Simulation summary

compound & symmetry & case & measured & functional & remark & result \\
\hline
Fe3In3Si2 & P-1 & (1-10) surface & - & r2SCAN & - & surface formation energy 0.8 J m-2 \\
Ca3Ga3Si2 & Cmcm & (021) facet & - & r2SCAN & - & work function 2.6 eV \\
keutschite (AgCu2AsS4) & - & H_i center & - & r²SCAN, against HSE06's band edges & - & donor ionisation energy (EC − ED) 0.53 eV; ionisation energy of the defect's deepest level with respect to the closer band edge 0.53 eV; EA − EV 0.66 eV; ΔE_form(H_i, q = +1) at the VBM 1.03 eV \\
ScRh7 & Fm-3m & - & - & r2SCAN & - & electrical resistivity at 300 K 9 μΩ cm \\
ordered Sr0.25Ca0.75O & Pm-3m & - & - & DD-r²SCANH with spin-orbit coupling & - & smallest vertical gap relative to the band gap Eg, both from DD-r2SCANH 0.00 eV \\
Y31NbAg32 & Im-3m & no spin & - & r2SCAN & - & mass density 6.92 g/cm³; cohesive energy (E_coh) 3.82 eV per atom; total DOS at the Fermi energy 0.593 per eV per atom \\
FeGa2O4 & Imma & - & - & r²SCAN+U & - & net magnetization 0.0 μ_B/atom \\
FeGa2Al6 & I4/mmm & - & - & r2SCAN & - & root mean square Fermi velocity 7.84 10⁵ m/s; plasma frequency ωp along a 7.11 eV; ωp,b 7.11 eV; ħω_p,c 3.84 eV \\
ScWB3 & Cmcm & (010) surface & - & the study of adsorption in HSE06 (starting from r²SCAN's structures) & - & hybrid-DFT (HSE06) adsorption energy for *O -2.735 eV \\
rock salt thorium monoantimonide & - & - & - & r2SCAN & - & mass density 9.07 g/cm³; formation energy with respect to competing phases -66 meV/atom; cohesive energy (E_coh) 5.32 eV per atom; total DOS at the Fermi energy 0.74 per eV per atom \\
β-lutetium pyrosilicate & - & - & volume 12.51 Å³/atom (293 K, diffraction) & HSE06 & - & cell volume per atom 13 Å^3/atom \\
chalcopyrite zinc tin phosphide & I-42d & (211) facet & - & r²SCAN+rVV10 & - & surface formation energy 1.0 J m-2 \\
Cu2SnSe2S & Cmc21 & - & - & r²SCAN+rVV10 & - & shear modulus 26 GPa; Young's modulus E 69 GPa \\
LaMg5Pd2 & Immm & - & - & r2SCAN & - & cell volume per atom 22 Å^3/atom \\
Bi6O8Se & R-3 & - & - & evGW0 from r²SCAN & - & minimum direct band gap (evGW0) 3.47 eV \\
NbNi2B2 & I4/mmm & (103) facet & - & r2SCAN & - & work function 4.6 eV \\
Ca2Rh3Si & R-3m & (01-12) facet & - & r2SCAN & - & surface formation energy 1.4 J m-2 \\
MnNb8Mo3O32 & P1 & (001) facet & - & r2SCAN & may be polar & surface formation energy 0.7 J m-2 \\
In31CrO32 & I4mm & - & - & r2SCAN & - & heat of formation -1.5 eV per atom \\
Tl2MgSnSe4 & I-42m & start: r²SCAN & - & GW (G₀W₀@r²SCAN) & - & theoretical band gap Eg 1.6 eV \\
Er2SbCl2 & P-3m1 & - & - & r²SCAN+D4 & - & cell volume per atom 27 Å^3/atom \\
MnAl3 & P-6m2 & - & - & r2SCAN & - & shear modulus 64 GPa; Young's modulus E 157 GPa \\
Sc3SbO & Pm-3m & - & - & r²SCAN+rVV10 & - & net magnetization 0.0 μ_B/atom \\
AgMnF6 & P-1 & - & - & r²SCAN+U & - & shear modulus 18 GPa; Young's modulus E 45 GPa \\